First-principles data

Formula, Symmetry, expt., Theory, Volume [Å3/atom]
In3Co, "P42/mnm, tetragonal", volume 20.70 Å³/atom (diffraction), DFT (PBEsol), 20
Sc3Au3Zn2Sn, Amm2, -, DFT (PBEsol), 18
Ca3PClIBr, "Pmmm, orthorhombic", -, PBEsol+D3(BJ), 28
HgNa2F4, "C2/m, monoclinic", -, DFT (PBEsol), 15
beta-Ge3N4, P63/m, -, hybrid DFT (HSE06), 12
Fe5Pt4Pd, P4/mmm, -, DFT (PBEsol), 13
NbMo3S4Se4, Cm, -, r2SCAN+D3(BJ), 19
TiP4, "Cmmm, orthorhombic", -, hybrid DFT (HSE06), 16
InZnBa2, "Fm-3m, cubic", -, PET-MAD-S 1.6 (machine-learned potential), 37
Co3Ta, "I4/mmm, tetragonal", Co3Ta (Pm-3m): volume 12.36 Å³/atom (diffraction), DFT (r2SCAN), 12
V2Nb4C3, "P31m, trigonal", -, r2SCAN+rVV10, 13
AlNiPdHf, "P-3m1, trigonal", -, DFT (PBEsol), 15